Simulation summary

When In₂AlP₂As (P3m1, no. 156) is calculated with PET-MAD-S 1.6 (machine-learned potential), the lowest optical phonon at the zone centre (negative if imaginary) is 47.72 cm⁻¹.

When Se (Pm-3m, no. 221) is calculated with PBE+D3 (remark: doubtful), the energy relative to the C2/m structure is 0.17 meV/atom.

We ran HSE06 on a nanosheet of ZrSSe and found that its calculated band gap is 1.70 eV.

We ran PBE on InBN₂ (P3m1, no. 156) (under 4 GPa pressure) and found that its volume is 10.6 Å³/atom.

When HgZn₃Se₂Te₂ (Pmm2, no. 25) (+1.5% [100] uniaxial strain) is calculated with Stillinger-Weber (force field), the lowest optical phonon at the zone centre (negative if imaginary) is 52.30 cm⁻¹.

We ran PBE on In₂B₂PSbAs₂ (C2, no. 5) and found that its mean distance from the B site to its 4 nearest neighbours is 2.158 Å.

We ran PBE on CaYAlO₄ (I4mm, no. 107) and found that its lattice constant a is 3.676 Å, its lattice constant c is 11.87 Å, its density is 4.554 g/cm³ and its mean distance to the nearest neighbour is 2.001 Å.

Measurements on TiO2 (rutile, P42/mnm) at ambient pressure find a density of 4.25 g/cm³. We ran PBEsol on fluorite TiO₂ (Fm-3m, no. 225) (under 6 GPa pressure) and found that its lattice constant a is 4.752 Å, its density is 4.944 g/cm³, its mean distance to the nearest neighbour is 2.058 Å and its mean distance from the Ti site to its 8 nearest neighbours is 2.058 Å.

When MnO2 (P42/mnm) is measured, the ordered moment is 2.34 μB (rutile, for Mn, neutron scattering). We ran RPBE on beta-MnO₂ (P4₂/mnm, no. 136) and found that its density of states within about 0.2 eV of the Fermi level is 0.159 states/eV per atom and its largest spin moment on one atom is 2.484 μB.

When GaP (F-43m) is measured, the formation enthalpy is -0.52 eV/atom (298 K). When NaCl-type GaP is calculated with RPBE+D3, the formation energy is -0.06 eV/atom.

We ran PBEsol on InAlSb2 (P3m1) (+5.4% shear strain between [11-20] and [0001]) and found that its lowest optical phonon at the zone centre (negative if imaginary) is 34.15 cm⁻¹.

When ordered Zr₀.₇₅Ti₀.₂₅O₂ (C222, no. 21) ((100) in-plane biaxial strain of -2.25%) is calculated with MACE-MPA-0 (machine-learned potential), the volume is 13.9 Å³/atom.